DFT-PBEsol run on MoReGaC (space group P-3m1, No. 164) finished: density of states within about 0.2 eV of the Fermi level = 0.852 states/eV per atom
MACE-MPA-0 (machine-learned potential) run on LaNbVSi2C (space group P4/mmm), at 15 GPa finished: volume = 15.4 Å³/atom
DFT-r2SCAN run on Mg4Pt3Hg (space group P4/mmm, No. 123) finished: formation energy = -0.73 eV/atom
DFT-r2SCAN run on Ba4PTe2Br (space group I4/mmm, No. 139) finished: formation energy = -1.97 eV/atom
DFT-PBEsol run on Ni3Sn4 (space group C2/m, No. 12), -1.2% [100] uniaxial strain finished: volume = 17.4 Å³/atom; vs measured: unstrained Ni3Sn4 (C2/m): volume 17.86 Å³/atom (diffraction)
HLE17 run on Sc3FeSe6 (space group R-3, No. 148) finished: net magnetic moment = 0.50 μB/atom
HISS run on ScAuPd4 (space group F-43m, No. 216) finished: computed band gap = 0.00 eV
DFT-PBEsol run on NaFeF3 (space group Cmcm, No. 63), -2% [010] uniaxial strain finished: longest distance from Fe to its first shell of neighbours = 2.085 Å, mean transverse strain = 0.783 %
DFT (LDA) run on 4H-Ag, -1% [11-20] uniaxial strain finished: density of states within about 0.2 eV of the Fermi level = 0.278 states/eV per atom, mean Fermi velocity = 13.61 10⁵ m/s, energy relative to the unstrained cell = 0.566 meV/atom, uniaxial stress, positive in tension = -1.355 GPa
DFT (LDA) run on Al4Ge4Te3S (space group Pm), on the lattice of Ga4Ge4Te3S finished: computed band gap = 0.59 eV
SG4 run on Ba2SrWSe6 (space group C2/m, No. 12) finished: lowest optical phonon at the zone centre (negative if imaginary) = -112.7 cm⁻¹
PET-OMat-S (machine-learned potential) run on Pb6CdTe7 (space group I4/mmm) finished: bulk modulus = 38 GPa